First-principles data

Zn$_{2}$GaFe$_{5}$ in No. 123 was studied in SevenNet-0 (machine-learned potential), where its average volume per atom equals 12.6 Å³/atom.
Within PBEsol, Zr2Ti3Ge4 in P21/c (+2.4% biaxial strain in the (001) plane) is found to have an average volume per atom of 17.3 Å³/atom.
CuInSn in F-43m (+1% uniaxial strain along [100]) was studied in PBEsol, where its average volume per atom equals 21.1 Å³/atom.
Within SCAN+rVV10, Pd$_{3}$Se$_{2}$ in No. 155 is found to have an average volume per atom of 18.4 Å³/atom.
AlNb$_{6}$Ti in No. 38 was studied in PBEsol, where its average volume per atom equals 17.2 Å³/atom.
AlTlCs$_{2}$Cl$_{6}$ in No. 225 (biaxially strained by +0.75% in the (111) plane) was studied in HSE06, where its average volume per atom equals 32.1 Å³/atom.
Within mBEEF, Mn$_{2}$BaF$_{6}$ in No. 162 (↑↑ spin arrangement) is found to have an average volume per atom of 16.8 Å³/atom.
RuPbBaGe$_{2}$ in No. 107 was studied in r2SCAN, where its average volume per atom equals 23.9 Å³/atom.
Within HSE12, Mn$_{3}$NP in No. 63 (spin-polarized, FM) (remark: doubtful) is found to have an average volume per atom of 14.2 Å³/atom.
CaSrBa$_{2}$P$_{2}$O in No. 67 was studied in AM05, where its average volume per atom equals 26.6 Å³/atom.
Experiment gives C28H16N2 (C2/c) at ambient pressure a volume of 10.38 Å³/atom (190 K, diffraction). C$_{28}$H$_{16}$N$_{2}$ in No. 15 (under 6 GPa) was studied in MACE-MPA-0+D3(BJ) (machine-learned potential) (remark: doubtful: it relaxed to a cell whose proportions differ from the given one's by over 8%), where its average volume per atom equals 8.5 Å³/atom.
CdI2-type HfTe$_{2}$ (under uniaxial strain of -1.6% in the [11-20] direction) was studied in r2SCAN+D3(BJ), where its average volume per atom equals 30.4 Å³/atom.
Within PET-OMAD-S (machine-learned potential), Au$_{3}$Ta$_{2}$ in No. 139 (under uniaxial strain of +2% in the [100] direction) is found to have an average volume per atom of 17.0 Å³/atom.
Experiment gives MnNi3 (Pm-3m) a volume of 11.60 Å³/atom (diffraction). MnNi3 in I4/mmm was studied in PBEsol, where its average volume per atom equals 10.7 Å³/atom.
Pt2Pd3Cu in P4/mmm was studied in EAM (force field), where its average volume per atom equals 14.3 Å³/atom.
Within Stillinger-Weber (force field), Zn$_{3}$Cd$_{2}$Se$_{3}$Te$_{2}$ in No. 160 (under 1.5 GPa) is found to have an average volume per atom of 26.2 Å³/atom.